DFT results

- Al₃BN₃P [#156], on the lattice of Ga3BN3P: HSE theoretical direct band gap 2.019 eV
- AlAgSiS₄ [#82], +0.5% biaxial strain in the (001) plane: DFT-LDA theoretical direct band gap 2.871 eV
- Ca₂BaPAs [#99]: HSE theoretical direct band gap 2.579 eV, hole effective mass mh* harmonically averaged over directions 1.464 m_0
- AlGa₂ScN₄ [#25], +2% uniaxial strain along [100]: HSE theoretical direct band gap 3.987 eV
- Bi₂SiO₅ (bismuth metasilicate) [#36]: DFT-LDA theoretical direct band gap 2.697 eV
- BeLiP [#216]: QSGW theoretical direct band gap 4.195 eV
- Ca₃BAsO₃ [#194]: RS-DDH theoretical direct band gap 3.513 eV
- Al₃InN₂P₂ [#156]: HSE theoretical direct band gap 0.393 eV, hole effective mass mh* harmonically averaged over directions 0.389 m_0, arithmetic mean of the Voigt and Reuss shear moduli 56.46 GPa, isotropic Young's modulus in the Voigt–Reuss–Hill (VRH) scheme 145.9 GPa, elastic modulus C11 188.7 GPa, elastic modulus C12 78.75 GPa
- Zn₄Cd₄S₇Se [#156]: DSH theoretical direct band gap 2.191 eV
- BaCa₂Te₃ [#164]: DD-r²SCANH theoretical direct band gap 3.413 eV
- orthorhombic silver aluminate: HISS+SOC theoretical direct band gap 3.431 eV
- HfTiSSe₃ [#156], at 1 GPa: HSE12 (remark: doubtful) theoretical direct band gap 0.990 eV
- BiRb₂SbO₄ [#5], -3% uniaxial strain along [100]: RS-DDH+SOC theoretical direct band gap 3.854 eV
- CaCu2Se2 [P-3m1]: GAM theoretical direct band gap 0.817 eV
- AuNa₄IBrCl [#10], +1.6% uniaxial strain along [001], other dimensions held: PBE0 theoretical direct band gap 3.514 eV
- AlTaO4 [P2/c]: DD-RSH-CAM theoretical direct band gap 6.805 eV
- AlIn₂P₂Sb [#8], on the lattice of In2AlP2As: r²SCAN theoretical direct band gap 0.882 eV
- Na₂RbCsS₂ [#99]: PBEsol+D4 theoretical direct band gap 2.554 eV
- Ga₂AlPO₇ [#8]: M06-SX theoretical direct band gap 6.650 eV
- Rb₄Br₂IClF₄ [#38]: r²SCAN theoretical direct band gap 2.583 eV
- Sr2LaTaO6 [R-3]: B3LYP theoretical direct band gap 5.771 eV, arithmetic mean of the Voigt and Reuss shear moduli 53.38 GPa, isotropic Young's modulus in the Voigt–Reuss–Hill (VRH) scheme 140.0 GPa, elastic modulus C11 223.6 GPa, elastic modulus C12 101.2 GPa, elastic modulus C13 70.62 GPa
- RbIn2TlSe4 [P-6m2], -2% biaxial strain in the (10-10) plane: DSH+SOC theoretical direct band gap 1.770 eV
- Cd₂GeSiN₄ [#82], on the lattice of Zn2GeSiN4: GW (G₀W₀@r²SCAN) theoretical direct band gap 3.808 eV
- BaTa2As2O11 [R-3m], +1.2% biaxial strain in the (11-20) plane: evGW@r²SCAN theoretical direct band gap 5.665 eV
- In₆PSb₅ [#21], at 1.5 GPa: r²SCANh theoretical direct band gap 0.690 eV
- Pb3Sn3Se2Te4 [C2/m], +1.5% biaxial strain in the (010) plane: HSE theoretical direct band gap 0.543 eV
- Ca6ZrSe8 [Fm-3m], at 4 GPa: HSE theoretical direct band gap 2.373 eV
- Mg2SeTe [R3m]: HSE theoretical direct band gap 2.598 eV
- AlScB₂N₄ [#6]: evGW@r²SCAN theoretical direct band gap 4.172 eV
- MgHgBeSe₃ [#44]: HSE theoretical direct band gap 1.905 eV
- orthorhombic tridymite (silica) [#20]: HSE theoretical direct band gap 7.407 eV [experiment: SiO2 (P42/mnm): optical gap = 8.75 eV (single crystal, 290 K, optical absorption threshold)]
- Na2CaSnCl6 [R3]: DFT-LDA theoretical direct band gap 3.523 eV